DFT results

Ba4MgZnTe2O12 (space group R-3m, #166) was studied in r²SCAN+rVV10, where its incompressibility equals 135 GPa.
Within r²SCAN+U, Y18MnMo5O36 (yttrium manganese molybdenum oxide) (space group P-1, #2) is found to have an incompressibility of 158 GPa.
Within r2SCAN, CsBaCa2SiAs (space group P4/nmm, #129) is found to have an incompressibility of 26 GPa.
GdTiSiO5 (space group P-1) was studied in r²SCAN+U, where its incompressibility equals 146 GPa.
Within r2SCAN, Heusler Ru2TiSn is found to have an incompressibility of 225 GPa.
Within r2SCAN, LaSmYMgO5Cl (space group P21/c) is found to have an incompressibility of 89 GPa.
Within r2SCAN, Pb2GeO4 (space group P42/mbc) is found to have an incompressibility of 74 GPa.
Within r2SCAN, Ni3BeSi2 (nickel beryllium silicide) (space group P-3m1, #164) is found to have an incompressibility of 210 GPa.
Hf2TiMo3C6 (hafnium titanium molybdenum carbide) (space group P63/mcm, #193) was studied in r2SCAN, where its incompressibility equals 307 GPa.
RhSbS (space group Pca21, #29) was studied in r²SCAN+rVV10, where its incompressibility equals 138 GPa.
Ta2Ir5Pd (space group P4/mmm) was studied in r2SCAN, where its incompressibility equals 328 GPa.
Ti2Mo2Tc2Al (space group R-3m) was studied in r2SCAN, where its incompressibility equals 189 GPa.
Pd11Ag24Te (space group Cm) was studied in r2SCAN, where its incompressibility equals 119 GPa.
Y23AgAl8O48 (yttrium silver aluminum oxide) (space group Pm, #6) was studied in r2SCAN, where its incompressibility equals 145 GPa.
Within PBEsol, Tl4Hf3O12 (space group P-1) is found to have an incompressibility of 143 GPa.
Li2HgSiO4 (space group Pc, #7) was studied in r2SCAN, where its incompressibility equals 81 GPa.
Sn4Ir3O14 (tin iridium oxide) (space group Cmmm, #65) was studied in r2SCAN, where its incompressibility equals 238 GPa.
Ba3Ni2Cr(P2O7)3 (space group P-1, #2) was studied in r²SCAN+U, where its incompressibility equals 63 GPa.
Experimentally, CuI (F-43m) has a bulk modulus of 36.6 GPa (powder, high-pressure neutron diffraction). CuI (space group Pnma) was studied in r2SCAN, where its incompressibility equals 26 GPa.
Within r²SCAN+rVV10, PdSn3O8 (space group Cmmm) is found to have an incompressibility of 216 GPa.
Sc2Zr3Te6 (space group P-3m1) was studied in r²SCAN+rVV10, where its incompressibility equals 66 GPa.
Within r2SCAN, Pt3Hg2Ga intermetallic (space group P6/mmm, #191) is found to have an incompressibility of 132 GPa.
Within r2SCAN, Ce2Ta2C3 (space group C2/m) is found to have an incompressibility of 179 GPa.
Within r2SCAN, LaCu3Al2 intermetallic (space group Cmmm, #65) is found to have an incompressibility of 102 GPa.
RhTe2 (rhodium telluride) (space group C2/m, #12) was studied in r²SCAN+rVV10, where its incompressibility equals 90 GPa.
Within r2SCAN, RbBa3Sr4Ir4Ta4O24 (space group P-43m, #215) is found to have an incompressibility of 195 GPa.
Within r2SCAN, La3CuO2S3 (space group Pnma, #62) is found to have an incompressibility of 90 GPa.
Within r²SCAN+rVV10, Ac3CuSiSe7 (space group P63) is found to have an incompressibility of 55 GPa.
Within r2SCAN, Pd5Au3InSn intermetallic (space group C2/m, #12) is found to have an incompressibility of 158 GPa.
Pt2Cu (space group P-3m1) was studied in r²SCAN+rVV10, where its incompressibility equals 248 GPa.
Within r2SCAN, AgAl2O4 (silver aluminum oxide) (space group P21/m, #11) is found to have an incompressibility of 124 GPa.
HfPd2Zn intermetallic (space group I4/mmm, #139) was studied in r2SCAN, where its incompressibility equals 169 GPa.